First-principles data

At the DFT-r2SCAN level, Cu2IrO4 [P2/m, no. 10] shows a crystal density of 8.25 g cm⁻³, a signed distance to the hull of all other phases (positive above) of 101 meV per atom, an atomisation energy per atom of 4.50 eV atom⁻¹ and a total DOS at the Fermi energy of 0.26 per eV per atom. At the DFT-r2SCAN level, Mg3ScN3 [P-31m] shows a magnetic moment per atom of 0.00 μB per atom. According to DFT-PBEsol, Mg5Nb3O12(21-31) surface [R3c, no. 161] has a surface energy σ of 1.37 J/m^2. According to DFT-r2SCAN, the (10-11) surface of YMn3B2 [P6/mmm] has a surface energy σ of 2.19 J/m^2. At the r²SCAN+U level, Co2GeO5 [P2_1/c, no. 14] shows a magnetic moment per atom of 0.00 μB per atom. According to DFT-r2SCAN, MnFe2Pd [P4mm] has a theoretical electronic band gap of 0.00 eV. According to rev-vdW-DF2, K3Se5Ta [P2_1, no. 4] has a crystal density of 4.60 g cm⁻³, a signed distance to the hull of all other phases (positive above) of 41 meV per atom and a total DOS at the Fermi energy of 0.50 per eV per atom. At the DFT-r2SCAN level, N5PrWZn3 [P2_1, no. 4] shows a heat of formation of -0.56 eV atom⁻¹. At the DFT-r2SCAN level, CrRu3Si3 [Pnma] shows a magnetic moment per atom of 0.00 μB per atom. According to DFT-r2SCAN, B1 barium oxide has an ε_elec from r2SCAN of 3.88. When it is measured, the electronic permittivity is 4 (298 K). At the DFT-PBEsol level, C2Cr2Nb [P-3m1, no. 164] shows a bulk modulus B of 305 GPa. At the r²SCAN+U level, Fe11V8O30 [P-1] shows a magnetic moment per atom of 0.86 μB per atom. At the r²SCAN+U level, copper oxysulfate [I4_1/amd, no. 141] shows a magnetic moment per atom of 0.00 μB per atom. As measured, CuS0.5O2.5 (alloy, C2/m) has a saturation moment per atom of 0.0575 μB (along b, 1.5 K, neutron diffraction). At the DFT-r2SCAN level, MnSb3Ti2(10-16) surface [P6_3/mmc, no. 194] shows a surface energy σ of 0.99 J/m^2. At the DFT-r2SCAN level, Mn3Nb3Si2Zn [Pnma, no. 62] (remark: the magnetic order is undecided) shows a site magnetic moment (max.) of 3.23 μ_B, a magnetisation μ_0M of 0.00 T, an unsigned degree of spin polarisation at E_F of 0.00 % and an energy of the lowest non-ferromagnetic order relative to the ferromagnetic state of -2 meV per magnetic atom. According to DFT-r2SCAN, the (310) surface of KTaO3 [Pm-3m] has a surface energy σ of 1.11 J/m^2. At the DFT-r2SCAN level, LuFe6Co4Si2 [Immm] shows a crystal density of 8.19 g cm⁻³, a signed distance to the hull of all other phases (positive above) of 112 meV per atom, an atomisation energy per atom of 4.92 eV atom⁻¹ and a total DOS at the Fermi energy of 0.66 per eV per atom. According to r²SCAN+rVV10, S3SbY2 [P-3m1, no. 164] has a bulk modulus B of 30 GPa. At the DFT-HSE06 level, HfO3Ra [Pm-3m, no. 221] shows a theoretical smallest valence-to-conduction band separation at the same k-point of 5.25 eV and a theoretical SOC-corrected band gap of 5.01 eV. At the r²SCAN+rVV10 level, Fe2PdS4 [P21/c] shows an average volume per atom of 19.1 A^3/atom. According to r²SCAN+rVV10, Al3LaTe6 [C2/c, no. 15] has a theoretical electronic band gap of 1.58 eV. According to DFT-r2SCAN, CoMnSi2(011) surface [P2_1, no. 4] has a surface energy σ of 1.90 J/m^2. At the r²SCAN+rVV10 level, GaHfO6Sb [P312, no. 149] shows an average volume per atom of 11.1 A^3/atom. According to DFT-r2SCAN, Ga4Si [P3m1, no. 156] has a heat of formation of 0.16 eV atom⁻¹.